DFT results

crystal; space group; case; theory; remark; result; measured
Mn3Pt; Pm-3m, cubic; -; DFT-PBEsol; not the ground state; "density of states within about 0.2 eV of the Fermi level 1.206 states/eV per atom; spin polarisation near the Fermi level 15.64 %; shear modulus (Hill average) 194.0 GPa; Young's modulus (Hill average) 476.8 GPa; elastic constant C11 471.4 GPa; elastic constant C12 204.2 GPa"; -
Al2SeS; P-6m2, hexagonal; fixed Ga2SeS cell; PBE+D3(BJ); -; "lowest optical phonon at the zone centre (negative if imaginary) 28.61 cm⁻¹; mean electronic relative permittivity 6.406; long-wavelength refractive index (mean over directions) 2.531; birefringence (extraordinary less ordinary index) -0.280"; -
SrCd; Pm-3m; -; PBE+D3; -; volume 33.2 Å³/atom; volume 32.07 Å³/atom (diffraction)
brookite TiO2; Pbca, orthorhombic; +3% (100) biaxial strain; GFN1-xTB (tight binding); -; calculated band gap 2.03 eV; unstrained TiO2 (brookite, Pbca): band gap 3.2 eV (approximate)
TiW; Pm-3m; +1.2% uniaxial strain along [111]; SevenNet-0 (machine-learned potential); without LO-TO splitting; highest zone-center phonon frequency 164 cm-1; -
WTiO4; Pmn21; +2% biaxial strain in the (001) plane; DFT-r2SCAN; -; "longest distance from Ti to its first shell of neighbours 2.054 Å; strain normal to the (001) plane -2.534 %"; -
Al8C3Sn3; C2/m; -; DFT-PBEsol; -; "shortest distance from Sn to its first shell of neighbours 2.683 Å; longest distance from Sn to its first shell of neighbours 3.288 Å"; -
MgZn2S2Se; P3m1; -3% biaxial strain in the (0001) plane; LAK; -; "energy relative to the unstrained cell 18.41 meV/atom; mean in-plane stress, positive in tension -4.578 GPa"; -
SnSi4C5; P3m1, trigonal; -1% strain applied along the [1-100] axis; GFN1-xTB (tight binding); -; calculated band gap 1.71 eV; -
Ti2Ni2GeSi3; Pm; -2% uniaxial strain along [100]; DFT-PBE; -; volume 14.1 Å³/atom; -
GdNiAl3; I4mm; -; MACE-MPA-0 (machine-learned potential); without LO-TO splitting; highest zone-center phonon frequency 348 cm-1; -
HgZn5Te6; Cm; -; HSE06@PBE; -; calculated band gap 1.64 eV; -